Computed values

At the r2SCAN+U level, strontium nickel fluoride (SrNi2F8) (C2, No. 5) (at T = 300 K) shows a κ_L,a of 1.7 W m-1 K-1, a κ_lat (b axis) of 2.1 W m-1 K-1 and a κ_L along c of 2.6 W m-1 K-1.
According to r²SCAN, CuAu-ordered Ga2AsP (P-4m2) has an axial strain ε_a (%) at a volume strain of 1% of 0.34 and a percent expansion of the c axis for 1% volume expansion of 0.33.
At the HSE06 with spin–orbit coupling level, electrons in diamond cubic Si (Fd-3m) shows a Seebeck coefficient at 300 K and a carrier concentration of 1e+18 cm⁻³ of -500 uV/K, a Seebeck coefficient at 300 K and a carrier concentration of 1e+19 cm⁻³ of -305 uV/K, a Seebeck coefficient at 300 K and a carrier concentration of 1e+20 cm⁻³ of -129 uV/K and a Seebeck coefficient at 300 K and a carrier concentration of 1e+21 cm⁻³ of -45 uV/K.
According to r2SCAN and r2SCAN+rVV10, SrYAgTeSe2 (Cmcm, No. 63) has an electronic part of the relative permittivity (ε_el) of 6.79, an ionic permittivity of 8.91, an index of refraction of 2.61, a Δn of 0.187, a normal-incidence reflectance below the band gap of 0.198 and an α_el of 26.2 Å³ per formula unit.
At the HSE06 with spin–orbit coupling level, free carriers (electrons) in glauberite (Na2Ca(SO4)2) shows a peak relaxation-time-normalized power factor at 300 K of 3.1 ×10¹⁰ W/(m K² s), a peak relaxation-time-normalized power factor at 600 K of 8.4 ×10¹⁰ W/(m K² s) and a peak relaxation-time-normalized power factor at 900 K of 15 ×10¹⁰ W/(m K² s).
According to HSE06 with spin–orbit coupling, p-type carriers in BaAg2SiSeS3 (P1, No. 1) has a peak relaxation-time-normalized power factor at 300 K of 2.8 ×10¹⁰ W/(m K² s), a peak relaxation-time-normalized power factor at 600 K of 7.6 ×10¹⁰ W/(m K² s) and a peak relaxation-time-normalized power factor at 900 K of 14 ×10¹⁰ W/(m K² s).
According to r2SCAN and r2SCAN+rVV10, beryllium selenide (BeSe) (P-3m1, No. 164) has an electronic part of the relative permittivity (ε_el) of 4.94, an ionic permittivity of 1.44, an index of refraction of 2.22, a Δn of 0.240, a normal-incidence reflectance below the band gap of 0.144 and an α_el of 5.00 Å³ per formula unit. In experiments on BeSe (F-43m), the electronic permittivity is 6.1.
At the r2SCAN+U level, samarium iron oxide (Sm3FeO6) (Cmc21, No. 36) shows a non-4f contribution to the total magnetic moment of 5 μB per formula unit and a μ₀M (excl. 4f moments) of 0.41 T.
At the PBEsol with spin–orbit coupling level, CaSn (Cmcm) shows a ρ_a(300 K) of 38 micro-ohm cm, an electrical resistivity along the b axis at 300 K of 64 micro-ohm cm and an electrical resistivity along the c axis at 300 K of 32 micro-ohm cm.
At the r²SCAN level, LaCdTl intermetallic (P63/mmc, No. 194) shows a bulk modulus (K) of 51 GPa.
According to r²SCAN, TaRu3 intermetallic (P-6m2, No. 187) has a plasma frequency of 6.2 eV, an RMS Fermi speed of 0.48 ×10⁶ m/s, a logarithmic moment ω_ln of the Eliashberg function of 9.7 meV, a λ-weighted rms phonon frequency √⟨ω²⟩ of 15 meV, a product λ⟨ω²⟩ of electron-phonon coupling strength and mean-square phonon energy of 260 meV² and a λ-weighted median phonon energy of 12 meV.
At the r²SCAN level, Sm2O2S (P-3m1, No. 164) shows an electron Fröhlich coupling constant of 1.65, a polaron binding energy for electrons of 95 meV, a polaron mass for electrons of 0.88 m0, a valence-band Fröhlich constant of 2.39, a polaron binding energy E_p (holes) of 140 meV and a polaron mass for holes of 2.3 m0.
According to r²SCAN, magnesium iron hydride (Mg2FeH6) (Fm-3m, No. 225) has an average on-site IFC (Mg) of 84 N/m, an average on-site IFC (Fe) of 562 N/m and an average on-site IFC (H) of 97 N/m.
According to r2SCAN+U, manganese chromium oxide (Mn5CrO8) (C2/m, No. 12) (at T = 600 K) has a size of cubic forces relative to harmonic forces in per cent for classical thermal motion of 23, a percentage share of four-phonon interactions in the scattering of heat-conducting phonons of 7 and a percentage of κ_lat carried by phonon coherences of 11.
According to r2SCAN with spin–orbit coupling, holes in Li3AlN2 (Ia-3) has a Seebeck coefficient at 600 K and a carrier concentration of 1e+18 cm⁻³ of 804 uV/K, a Seebeck coefficient at 600 K and a carrier concentration of 1e+19 cm⁻³ of 606 uV/K, a Seebeck coefficient at 600 K and a carrier concentration of 1e+20 cm⁻³ of 408 uV/K and a Seebeck coefficient at 600 K and a carrier concentration of 1e+21 cm⁻³ of 209 uV/K.
According to r²SCAN, Sr3Te4O11 (P-1) has a mean polar LO phonon energy of 39 meV.